First-principles data

SrIn2As2 (space group P63/mmc) by HSE06+D3 -> isotropic shear modulus 34.9 GPa, isotropic Young's modulus 86.8 GPa, isotropic Poisson's ratio 0.244, elastic constant C11 106 GPa, elastic constant C12 32.1 GPa, elastic constant C13 32.4 GPa
cubic perovskite ZrBaO3 by r2SCAN+D3 -> isotropic shear modulus 103 GPa, isotropic Young's modulus 255 GPa, isotropic Poisson's ratio 0.245, elastic constant C11 328 GPa, elastic constant C12 86.0 GPa, elastic constant C13 86.0 GPa; vs observed: shear modulus 103 GPa, Young's modulus 243 GPa, Poisson's ratio 0.31